According to r²SCAN+rVV10, In<sub>3</sub>GaN<sub>4</sub> in #31 has a volume of 14.3 Å³ per atom.
At the DFT-r2SCAN level, LiCrSb<sub>4</sub>O<sub>8</sub> in #117 shows a volume of 14.8 Å³ per atom.
According to DFT-PBEsol, Sc<sub>2</sub>Ti<sub>2</sub>PN<sub>3</sub> in #194 has a volume of 11.4 Å³ per atom.
According to r²SCAN+rVV10, LiInSe2 in Fd-3m has a volume of 21.3 Å³ per atom.
At the r²SCAN+rVV10 level, CdSb<sub>2</sub>Se<sub>2</sub>S<sub>2</sub> in #166 shows a volume of 24.5 Å³ per atom.
At the DFT-r2SCAN level, CaCo<sub>2</sub>B<sub>6</sub> in #71 shows a volume of 8.8 Å³ per atom.
According to DFT-r2SCAN, MgCu<sub>2</sub>Sn in #194 has a volume of 16.3 Å³ per atom.
According to DFT-r2SCAN, Th<sub>4</sub>Fe<sub>3</sub>H<sub>22</sub> in #215 has a volume of 9.5 Å³ per atom.
According to r²SCAN+U, Cs<sub>4</sub>KNiO<sub>4</sub> in #14 has a volume of 27.9 Å³ per atom.
At the DFT-HSE06 level, In<sub>2</sub>SiSe in #122 shows a volume of 28.9 Å³ per atom.
According to r²SCAN+D4, TiTa2B3 in Cmcm has a volume of 10.9 Å³ per atom.
At the DFT-r2SCAN level, InSn<sub>2</sub>SbO<sub>8</sub> in #71 shows a volume of 12.2 Å³ per atom.
According to DFT-r2SCAN, raspite-type PbWO<sub>4</sub> has a volume of 15.2 Å³ per atom. Experiment gives PbWO4 (P21/c) a volume of 14.89 Å³/atom (diffraction).
According to DFT-r2SCAN, jacutingaite-type HgPd<sub>2</sub>Se<sub>3</sub> has a volume of 21.2 Å³ per atom.
According to DFT-r2SCAN, NiPd<sub>2</sub>GaTe<sub>2</sub> in #194 has a volume of 20.5 Å³ per atom.
According to DFT-r2SCAN, SnSiAs2 in P2/m has a volume of 37.8 Å³ per atom.
At the DFT-r2SCAN level, Na<sub>2</sub>LiCa<sub>3</sub>Mg<sub>3</sub>Sb<sub>2</sub>AsTe<sub>3</sub> in #157 shows a volume of 28.1 Å³ per atom.
According to DFT-r2SCAN, PbLa<sub>2</sub>S<sub>4</sub> in #122 has a volume of 24.5 Å³ per atom.
According to DFT-HSE06, La<sub>4</sub>Ge<sub>3</sub> in #220 has a volume of 29.7 Å³ per atom.
According to DFT-r2SCAN, Pt2SnBi in P-6m2 has a volume of 21.6 Å³ per atom.
At the DFT-r2SCAN level, PbZn<sub>2</sub>Pt<sub>2</sub>O<sub>8</sub> in #58 shows a volume of 11.7 Å³ per atom.
According to DFT-r2SCAN, fluorite-type PtAl<sub>2</sub> has a volume of 17.1 Å³ per atom. Experiment gives it a volume of 17.20 Å³/atom (diffraction).
According to DFT-r2SCAN, MnBe4 in R-3m has a volume of 8.8 Å³ per atom.
At the r²SCAN+rVV10 level, InGa<sub>3</sub>Sb<sub>4</sub> in #215 shows a volume of 30.0 Å³ per atom.